DFT results

Task: estimate the mBEEF result for Rb2SeF4Br2 (I4/mmm, No. 139).
Answer: calculated maximum bandgap in the neighbourhood of the Fermi energy 2.364 eV and calculated E_gap (HOMO-LUMO) 2.364 eV

Q: What does rVV10 give for a two-dimensional structure of SnGeSe3 (P21/c, No. 14) (2 layers)?
A: The ionisation energy is 5.38 eV.

Q: What does hybrid DFT (HSE06) give for neutral Cu on the Ti site (CuTi) in Ti2Cu3Al3 (Pmmm, No. 47) (32-atom cell)?
A: The average DOS within approximately ±0.4 eV of the Fermi level is 0.477 states/eV per atom.

Task: estimate the DFT (PBEsol) result for Nb replacing Pb (NbPb) (6-fold site) in tetragonal trilead tetraoxide (1 in 12) (remark: doubtful: the cell isn't fully relaxed).
Answer: net μ_spin per cell 0.475 μ_B and largest single-site spin moment (m_max) 0.081 μ_B

Q: What does PET-MAD-S 1.6+D3(BJ) (machine-learned potential) give for Ba3Sr3Ta2N6 (Pm)?
A: The ΔE_f is -1.09 eV/atom.

Q: What does DFT (PBEsol) give for the (010) surface of Al2AsSb (Pmc21) (21.7 Å film)?
A: The ionisation energy is 4.82 eV.

Q: What does DFT (r2SCAN) give for a neutral missing Mg atom (VMg) (site 1 of 2) in Mg4Pt5Cu (P4/mmm, No. 123) (40-atom cell, from the pure elements)?
A: The E_f is 2.80 eV.

Task: estimate the vdW-DF-C09 result for the (10-10) surface of Al2C (P63/mmc, No. 194) (13.5 Å film).
Answer: average DOS within approximately ±0.2 eV of the Fermi level 0.072 states/eV per atom

Task: estimate the PET-OMAD-S (machine-learned potential) result for La6AuAg2 (P-3m1, No. 164).
Answer: compression modulus 44 GPa

Q: What does DFT (PBEsol) give for CdSe (P42/mnm)?
A: The ΔE_f is -0.53 eV/atom.
Experimentally, CdSe (P63mc) has a formation enthalpy of -144.4 kJ/mol (298 K, third-law analysis of optical vapour pressures and published emf data).

Q: What does DFT (PBEsol) give for ordered Hf0.5Zr0.5Se2 (Pc, No. 7)?
A: The hole effective mass (harmonic mean over directions) is 0.261 mₑ and the mixing enthalpy with respect to Pca21 ZrSe2 and Pca21 HfSe2 is 0.093 meV atom⁻¹.

Task: estimate the hybrid DFT (HSE06) result for F replacing O (FO) (4-fold site) in M-gadolinium orthotantalate (6.25% F) (remark: doubtful: the run may have ended in a false, metastable or unconverged electronic or spin state).
Answer: net μ_spin per cell 27 μ_B

Task: estimate the HISS result for the (010) surface of diindium trisulfide (In2S3) (Fddd, No. 70) (8.0 Å film).
Answer: ionisation energy 6.88 eV

Task: estimate the hybrid DFT (HSE06) result for a neutral Sr self-interstitial (Sr_{i}) in Sr2AuAl7 (P4mm, No. 99) (40-atom cell, from the pure elements) (remark: doubtful: it includes the strain energy of another functional's geometry).
Answer: E_f 3.67 eV

Task: estimate the DFT (PBEsol) result for Mo replacing Ag (MoAg) (5-fold site) in Ag6GeSO8 (I41/amd, No. 141) (1 in 12) (remark: doubtful: the moment doesn't fit the electron count, so bands are partly filled on this k-mesh).
Answer: net μ_spin per cell 2.704 μ_B and largest single-site spin moment (m_max) 1.280 μ_B

Task: estimate the GAM result for the (11-20) surface of SrCoAsO6 (P312, No. 149) (9.7 Å film) (remark: doubtful: it includes the strain energy of another functional's geometry).
Answer: γ_surf 0.55 J/m2

Q: What does TASK give for a (0001)-oriented film of La2Pd6P (about 11 Å thick (on the ordered crystal's own axes))?
A: The vacuum work function is 3.73 eV.

Q: What does BEEF-vdW give for a neutral B interstitial defect (B_{i}) in Sn2Te3 (R-3m, No. 166) (35-atom cell, Sn-rich) (remark: doubtful: it includes the strain energy of another functional's geometry)?
A: The E_f is 1.44 eV.

Q: What does DFT (PBEsol) give for the (100) surface of In3Ga2PSb4 (Imm2, No. 44) (8.8 Å film)?
A: The conduction band minimum below the vacuum level is 4.06 eV.

Task: estimate the r2SCAN+D3(BJ)-ATM result for La substituting for Y in Mg3Y3PdGa2 (P31m) (1 in 9).
Answer: substitution energy 0.33 eV

Q: What does DFT (PBEsol) give for the (110) surface of CrCo4 (I4/m, No. 87) (7.7 Å film) (remark: doubtful)?
A: The vacuum work function is 4.48 eV.

Q: What does DFT (r2SCAN) give for the (001) surface of WMo2O6 (P42/mnm, No. 136) (4.0 Å film)?
A: The mean nearest-neighbor separation is 1.952 angstrom, the geometric slab thickness excluding atomic radii is 2.546 angstrom and the shortest interatomic distance d_min is 1.935 angstrom.

Q: What does AM05 give for ordered ScTe0.375Se0.625 (Imm2, No. 44)?
A: The average DOS within approximately ±0.4 eV of the Fermi level is 0.610 states/eV per atom.

Q: What does r2SCAN+rVV10 give for the (110) surface of Cr4Rh4Ni5 (I4/m) (13.0 Å film)?
A: The vacuum work function is 4.31 eV.